Calculations on GaAl2B2Sb5 (space group R3m, #160) with r²SCAN yield a cell length a of 4.107 Å, a c of 101.8 Å, a mass density of 5.051 g/cm^3, an average distance from each atom to its closest neighbor of 2.454 Å, a shortest B–X distance (X in the first shell) of 2.277 Å and a first-shell B bond distance (max.) of 2.469 Å.
With r2SCAN+D3(BJ), we obtain for C6H6N2O2Te (space group P-1) (-1% biaxial strain in the (001) plane) a cell length a of 4.844 Å, a unit cell dimension b of 6.110 Å, a c of 13.17 Å, a mass density of 2.301 g/cm^3, an average distance from each atom to its closest neighbor of 1.184 Å and a shortest O–X distance (X in the first shell) of 0.991 Å.
Calculations on TiGeO4 (space group I-4) (+1.5% biaxial strain in the (001) plane) with HSE yield a cell length a of 5.710 Å, a c of 8.051 Å, a mass density of 2.334 g/cm^3, an average distance from each atom to its closest neighbor of 1.743 Å, a shortest O–X distance (X in the first shell) of 1.734 Å and a first-shell O bond distance (max.) of 1.792 Å.
With r²SCAN, we obtain for RuCu3Al5 (space group I-4m2) a cell length a of 3.969 Å, a c of 17.63 Å, a mass density of 5.102 g/cm^3 and an average distance from each atom to its closest neighbor of 2.426 Å.
With HSE, we obtain for Mg2Pb3S3Se2 (space group Imm2, #44) (under an applied pressure of 6 GPa) a cell length a of 3.910 Å, a unit cell dimension b of 5.677 Å, a c of 20.04 Å, a mass density of 6.903 g/cm^3, an average distance from each atom to its closest neighbor of 2.695 Å and a shortest Se–X distance (X in the first shell) of 2.775 Å.
Calculations on In3AlP3As (space group Cm) (+1.2% biaxial strain in the (010) plane) with r²SCAN yield a cell length a of 8.373 Å, a unit cell dimension b of 8.196 Å, a c of 7.228 Å, a mass density of 4.420 g/cm^3, an average distance from each atom to its closest neighbor of 2.469 Å and a shortest Al–X distance (X in the first shell) of 2.392 Å.
Experimentally, MgCu2O3 (Pmmn) has a = 4, b = 9.35, c = 3.19 Å (diffraction, on the paper's own axes). With r²SCAN, we obtain for güggenite (MgCu2O3) (+0.5% uniaxial deformation along [100]) a cell length a of 4.047 Å, a unit cell dimension b of 9.315 Å, a c of 3.157 Å, a mass density of 5.564 g/cm^3, an average distance from each atom to its closest neighbor of 1.934 Å and a shortest Cu–X distance (X in the first shell) of 1.902 Å.
In experiments on C20H16 (P-1), a = 7.632, b = 7.818, c = 12.445 Å (single crystal, 143 K, single-crystal X-ray diffraction, on the paper's own axes). Calculations on C20H16 (space group P-1) (at 3 GPa) with HSE06+D3 yield a cell length a of 7.213 Å, a unit cell dimension b of 7.336 Å, a c of 11.73 Å, a mass density of 1.497 g/cm^3, an average distance from each atom to its closest neighbor of 1.139 Å and a shortest C–X distance (X in the first shell) of 1.063 Å.
In the lab, PtN2 (Pa-3) shows a = 4.804 Å (synchrotron X-ray diffraction). Calculations on PtN2 (space group Pa-3) with HSE yield a cell length a of 4.783 Å, a mass density of 13.54 g/cm^3, an average distance from each atom to its closest neighbor of 1.632 Å, a shortest Pt–X distance (X in the first shell) of 2.066 Å and a first-shell Pt bond distance (max.) of 2.066 Å.
Measurements on LaCuO3 (R-3c) find a = 5.499, c = 13.217 Å (trigonal). Calculations on rhombohedral LaCuO3 with r²SCAN yield a cell length a of 5.496 Å, a c of 13.16 Å, a mass density of 7.247 g/cm^3, an average distance from each atom to its closest neighbor of 2.053 Å, a shortest Cu–X distance (X in the first shell) of 1.949 Å and a first-shell Cu bond distance (max.) of 1.949 Å.
Calculations on LuZnPO (space group R-3m, #166) (+2.4% uniaxial deformation along [0001]) with HSE yield a cell length a of 3.827 Å, a c of 30.74 Å, a mass density of 7.341 g/cm^3, an average distance from each atom to its closest neighbor of 2.295 Å, a shortest O–X distance (X in the first shell) of 2.240 Å and a first-shell O bond distance (max.) of 2.278 Å.
With r²SCAN, we obtain for CoRuP2 (space group P21/m, #11) (+1% uniaxial deformation along [010]) a cell length a of 5.185 Å, a unit cell dimension b of 3.365 Å, a c of 5.775 Å, a mass density of 7.316 g/cm^3, an average distance from each atom to its closest neighbor of 2.261 Å and a shortest Co–X distance (X in the first shell) of 2.227 Å.
Experiment gives La2O3 (P-3m1) a = 3.93, c = 6.12 Å (powder X-ray diffraction) and a density of 6.51 g/cm³ (theoretical full density). With GGA-PBEsol, we obtain for hexagonal La2O3 (space group P-3m1, #164) a cell length a of 3.905 Å, a c of 6.036 Å, a mass density of 6.789 g/cm^3, an average distance from each atom to its closest neighbor of 2.418 Å, a shortest La–X distance (X in the first shell) of 2.348 Å and a first-shell La bond distance (max.) of 2.697 Å.
With r2SCAN+rVV10, we obtain for WMo3S2Te6 (space group Imm2, #44) a cell length a of 3.443 Å, a unit cell dimension b of 28.28 Å, a c of 5.940 Å, a mass density of 7.472 g/cm^3, an average distance from each atom to its closest neighbor of 2.618 Å and a shortest Mo–X distance (X in the first shell) of 2.430 Å.
Calculations on CaCePd2As2 (space group P-3m1, #164) with GGA-PBEsol yield a cell length a of 4.299 Å, a c of 7.603 Å, a mass density of 7.409 g/cm^3 and an average distance from each atom to its closest neighbor of 2.683 Å.
Calculations on RuSe4 (space group C2/m) with r²SCAN yield a cell length a of 11.83 Å, a unit cell dimension b of 3.799 Å, a c of 4.945 Å, a mass density of 6.386 g/cm^3, an average distance from each atom to its closest neighbor of 2.430 Å and a conventional-cell β of 102.7 degrees.
Experimentally, Bi (Cmce) has a = 4.53, c = 4.87 Å (film, 1 layer, 295 K, STM, on the paper's own axes). Experimentally, Bi (rhombohedral, R-3m) has a density of 9.8 g/cm³ (298 K). With GGA-PBEsol, we obtain for Bi-IV (space group Cmce, #64) a cell length a of 11.34 Å, a unit cell dimension b of 6.660 Å, a c of 6.535 Å, a mass density of 11.25 g/cm^3, an average distance from each atom to its closest neighbor of 3.293 Å and a shortest Bi–X distance (X in the first shell) of 3.251 Å.
Experimentally, CsScH2P2O8 (P21/c) has a = 5.364, b = 9.16, c = 14.705 Å (single crystal, 295 K, single-crystal X-ray diffraction, on the paper's own axes). Calculations on CsScH2P2O8 (space group P21/c, #14) (+1.5% uniaxial deformation along [100]) with r²SCAN yield a cell length a of 5.455 Å, a unit cell dimension b of 9.151 Å, a c of 14.64 Å, a mass density of 3.371 g/cm^3, an average distance from each atom to its closest neighbor of 1.518 Å and a shortest P–X distance (X in the first shell) of 1.516 Å.
Calculations on CClF3 (space group Cmc21, #36) (under an applied pressure of 1 GPa) with HSE06+D3 yield a cell length a of 6.983 Å, a unit cell dimension b of 9.381 Å, a c of 4.617 Å, a mass density of 2.294 g/cm^3, an average distance from each atom to its closest neighbor of 1.412 Å and a shortest F–X distance (X in the first shell) of 1.332 Å.
Calculations on Sb4TeSe3Cl4 (space group P3m1, #156) (-0.8% (0001) biaxial strain) with HSE06+D3 yield a cell length a of 8.072 Å, a c of 6.347 Å, a mass density of 4.606 g/cm^3, an average distance from each atom to its closest neighbor of 2.672 Å, a shortest Cl–X distance (X in the first shell) of 2.578 Å and a first-shell Cl bond distance (max.) of 3.094 Å.
With r²SCAN, we obtain for NbCuNi (space group Pma2, #28) a cell length a of 4.820 Å, a unit cell dimension b of 6.783 Å, a c of 4.821 Å, a mass density of 9.066 g/cm^3 and an average distance from each atom to its closest neighbor of 2.508 Å.
With r²SCAN, we obtain for PbGe2SSe2 (space group Imm2, #44) (under an applied pressure of 2 GPa) a cell length a of 3.931 Å, a unit cell dimension b of 5.705 Å, a c of 12.70 Å, a mass density of 6.324 g/cm^3, an average distance from each atom to its closest neighbor of 2.660 Å and a shortest S–X distance (X in the first shell) of 2.754 Å.
Calculations on PdPt2Si4 (space group R-3m, #166) (-1.6% (0001) biaxial strain) with r²SCAN yield a cell length a of 3.794 Å, a c of 26.24 Å, a mass density of 9.271 g/cm^3, an average distance from each atom to its closest neighbor of 2.465 Å, a shortest Si–X distance (X in the first shell) of 2.390 Å and a first-shell Si bond distance (max.) of 2.652 Å.
With r²SCAN, we obtain for CaFeNiSi2 (space group I-4m2, #119) a cell length a of 3.884 Å, a c of 9.922 Å, a mass density of 4.676 g/cm^3 and an average distance from each atom to its closest neighbor of 2.425 Å.